Calculated properties

Task: estimate the optB88-vdW result for Mo2WZrS8 in Pmm2, No. 25 (remark: doubtful: the average over energy may be far from the value at the Fermi level itself, and can even change the other way).
Answer: D(E) averaged from about 0.4 eV below to about 0.4 eV above E_F 0.306 states/eV per atom

Q: What does rSCAN give for CdScGe in P63mc, No. 186?
A: The D(E) averaged from about 0.2 eV below to about 0.2 eV above E_F is 0.392 states/eV per atom.

Q: What does r2SCAN give for Al4P3N in P-43m, No. 215?
A: The formation enthalpy is -0.79 eV/atom.

Q: What does SevenNet-0 (machine-learned potential) give for NiRuSi4 in P4/mmm, No. 123?
A: The formation enthalpy is -0.42 eV/atom.

Q: What does LDA give for AlBiLaScO6 in R3, No. 146?
A: The m_h* (harmonic average over directions) is 3.394 m₀.

Task: estimate the PBEsol result for ReMoS4 in P-6m2, No. 187 (6 GPa).
Answer: calculated electronic band gap 0.00 eV

Task: estimate the MACE-MPA-0+D3(BJ) (machine-learned potential) result for Ti2LaKO6 in Amm2, No. 38 (-2% uniaxial strain parallel to [001]) (remark: doubtful).
Answer: strain energy per atom 4.090 meV atom⁻¹ and longitudinal stress in uniaxial tension (+) or compression (−) -5.482 GPa

Task: estimate the PBEsol result for a freestanding sheet of ReMoS2Se2 (uniaxially strained in-plane by +4.5%, normal to a shortest lattice vector, remaining dimensions unchanged).
Answer: mean nearest-neighbour distance 2.428 angstrom, height difference Δz between the highest and lowest atoms 3.364 angstrom, minimum first-shell distance around S 2.372 angstrom and longest S–X distance (X = first-shell neighbor) 2.491 angstrom

Q: What does GFN1-xTB (tight binding) give for Mo2WNbSe8 in P3m1, No. 156?
A: The D(E) averaged from about 0.4 eV below to about 0.4 eV above E_F is 0.278 states/eV per atom.

Q: What does r2SCAN give for AgCoV3O8 in Cm?
A: The magnetic moment per atom is 0.39 μ_B/atom.

Q: What does PBEsol give for δ′-niobium mononitride in P63/mmc, No. 194?
A: The D(E) averaged from about 0.2 eV below to about 0.2 eV above E_F is 0.315 states/eV per atom and the Fermi velocity averaged over the Fermi surface is 4.226 10⁵ m/s.

Q: What does PW91 give for Cs3Rb in Fm-3m (+2% biaxial strain in the (111) plane)?
A: The calculated electronic band gap is 0.00 eV.

Q: What does MEAM (force field) give for face-centered cubic magnesium metal?
A: The longitudinal sound speed in the polycrystalline material is 5.929 km/s, the isotropic aggregate V_S is 3.242 km/s and the θ_D from elastic constants is 377.4 K.
In experiments on Mg (P63/mmc), the longitudinal speed of sound is 5790 m/s (ultrasonic), the transverse speed of sound is 3163 m/s (293 K) and the Debye temperature is 406 K (calorimetric, low-temperature limit, low-temperature calorimetry).

Task: estimate the LAK result for AlZr3Hf3Ge in R-3, No. 148 (remark: doubtful: it includes the strain energy of another functional's geometry).
Answer: formation enthalpy -0.19 eV/atom

Task: estimate the PBEsol result for WZr2HfF12 in R-3m, No. 166 (remark: doubtful: it relaxed to a cell whose proportions differ from the given one's by over 8%).
Answer: V/N 17.4 Å³ per atom

Task: estimate the PBE result for Ruddlesden-Popper Fe2Sr3O6 ((110) in-plane biaxial strain of -1.2%).
Answer: largest single-site spin moment (m_max) 3.464 μB, strain energy per atom 3.226 meV atom⁻¹ and average in-plane stress (tensile positive) -2.910 GPa

Q: What does GLLB-SC give for ZrSnSe4 in I-4, No. 82?
A: The m_h* (harmonic average over directions) is 0.932 m₀.

Task: estimate the PBE result for ZnHgS2 in P63mc, No. 186.
Answer: formation enthalpy -0.47 eV/atom

Task: estimate the LDA result for RuFeS4 in P2/m.
Answer: bulk elastic modulus 186 GPa

Task: estimate the PW91 result for Hf3ZrO8 in C222, No. 21.
Answer: calculated electronic band gap 4.28 eV

Task: estimate the PBEsol result for sillimanite (Al2SiO5) ((100) in-plane biaxial strain of +3%).
Answer: V/N 10.8 Å³ per atom
As measured, unstrained Al2SiO5 (Pnma) has a volume of 10.37 Å³/atom (diffraction).

Q: What does r2SCAN give for FeBi2LaO6 in R3, No. 146 (20 GPa) (remark: doubtful)?
A: The m_h* (harmonic average over directions) is 2.038 m₀.

Q: What does PBE give for Zn3CdS4 in P3m1, No. 156?
A: The m_h* (harmonic average over directions) is 0.494 m₀.

Task: estimate the PBEsol result for VYO3 in P63/mmc, No. 194.
Answer: V/N 12.2 Å³ per atom
When VYO3 (Pnma) is measured, the volume is 11.14 Å³/atom (diffraction).